Calculated properties

Task: estimate the r2SCAN+rVV10 result for KNa$_{2}$CuO$_{2}$ [C2/m, No. 12].
Answer: calculated E$_{g}$ 2.16 eV

Q: What does HSE06+D3 give for TiSCl [Pmmn, No. 59]?
A: The calculated E$_{g}$ is 1.29 eV.

Task: estimate the HSE06 result for KTa(PO4)2 [R-3].
Answer: calculated E$_{g}$ 5.43 eV

Q: What does HSE06 give for Na$_{3}$PO$_{3}$Se [R3c, No. 161]?
A: The calculated E$_{g}$ is 5.02 eV.

Q: What does DD-r2SCANH with spin-orbit coupling give for AgTaO$_{3}$ [R$\bar{3}$c, No. 167]?
A: The calculated E$_{g}$ is 3.72 eV.

Task: estimate the r2SCAN result for YAu2Al2 [I4/mmm].
Answer: calculated E$_{g}$ 0.00 eV

Task: estimate the DD-r2SCANH with spin-orbit coupling result for Li$_{2}$PbSiO$_{4}$ [I$\bar{4}$2m, No. 121].
Answer: calculated E$_{g}$ 4.72 eV

Q: What does PBEsol give for Sc$_{2}$CuGa [Fm$\bar{3}$m, No. 225]?
A: The calculated E$_{g}$ is 0.00 eV.

Task: estimate the r2SCAN result for LaW3O9 [P4/mmm].
Answer: calculated E$_{g}$ 0.00 eV

Measurements on Mg2NiH4 (C2/c) find a band gap of 1.68 eV (low-temperature monoclinic, powder, resistivity and reflection).
Task: estimate the HSE06 result for Mg2NiH4 [C2/c].
Answer: calculated E$_{g}$ 2.50 eV

In experiments on LiYF4 (scheelite, I41/a), the band gap is 10.0 eV.
Task: estimate the HSE06 result for LiYF$_{4}$ [P4/nbm, No. 125].
Answer: calculated E$_{g}$ 9.74 eV

Q: What does HSE06 give for BiAlF$_{6}$ [R$\bar{3}$, No. 148]?
A: The calculated E$_{g}$ is 7.04 eV.

Q: What does DD-RSH-CAM with spin-orbit coupling give for Sr2ZnSi2O7 [P-421m]?
A: The calculated E$_{g}$ is 8.18 eV.

In experiments on CdSe (F-43m), the band gap is 1.7 eV (zincblende, 300 K).
Q: What does GW (G₀W₀@r2SCAN) give for zinc-blende CdSe [F-43m] (start: r²SCAN)?
A: The calculated E$_{g}$ is 1.72 eV.

Q: What does r2SCAN give for TaTcFeRu [F$\bar{4}$3m, No. 216]?
A: The calculated E$_{g}$ is 0.00 eV.

Task: estimate the DD-r2SCANH with spin-orbit coupling result for BiScO$_{3}$ [R3c, No. 161].
Answer: calculated E$_{g}$ 4.36 eV

Task: estimate the HSE06 result for NaCuCO$_{3}$ [Ibca, No. 73].
Answer: calculated E$_{g}$ 3.82 eV

Task: estimate the HSE06 result for ZnAsSe3 [R-3].
Answer: calculated E$_{g}$ 1.76 eV

Q: What does r2SCAN+rVV10 give for RbF3 [Ibam]?
A: The calculated E$_{g}$ is 2.99 eV.

Task: estimate the DD-r2SCANH with spin-orbit coupling result for Hg2WO4 [C2/c].
Answer: calculated E$_{g}$ 3.23 eV

Q: What does HSE06 give for SrZnF$_{4}$ [Cmc2$_{1}$, No. 36]?
A: The calculated E$_{g}$ is 6.88 eV.

Experiment gives UPt4Ge12 (Im-3) a band gap of 0 eV (filled skutterudite, a metal, no gap).
Q: What does r2SCAN give for UPt4Ge12 [Im-3]?
A: The calculated E$_{g}$ is 0.00 eV.

Measurements on ZnCN2 (I-42d) find a band gap of 4.32 eV (indirect gap).
Task: estimate the r2SCAN result for ZnCN$_{2}$ [C2/c, No. 15].
Answer: calculated E$_{g}$ 2.56 eV

Q: What does r2SCAN give for KMg$_{4}$(BO$_{3}$)$_{3}$ [P2/c, No. 13]?
A: The calculated E$_{g}$ is 4.03 eV.

Q: What does HSE06 give for YbBr$_{2}$ [Pnnm, No. 58]?
A: The calculated E$_{g}$ is 3.18 eV.

Task: estimate the HSE06 result for MgSn$_{2}$WO$_{6}$ [R3, No. 146].
Answer: calculated E$_{g}$ 2.02 eV

Task: estimate the HSE06 result for Ca$_{2}$MnZnSb$_{2}$F$_{2}$ [Pccm, No. 49].
Answer: calculated E$_{g}$ 1.36 eV

Q: What does r2SCAN+rVV10 give for ordered K$_{1.5}$Na$_{1.5}$As [P2$_{1}$/m, No. 11]?
A: The calculated E$_{g}$ is 0.55 eV.

Task: estimate the HSE06 result for TbOCl [R$\bar{3}$m, No. 166] (remark: 4f levels left out).
Answer: calculated E$_{g}$ 5.74 eV

Task: estimate the HSE06 result for YOI [P4/nmm, No. 129].
Answer: calculated E$_{g}$ 4.43 eV

Q: What does r2SCAN give for SrIrGe$_{3}$ [I4mm, No. 107]?
A: The calculated E$_{g}$ is 0.00 eV.

Task: estimate the r2SCAN+rVV10 result for La$_{4}$NTe$_{4}$ [P$\bar{4}$3m, No. 215].
Answer: calculated E$_{g}$ 0.00 eV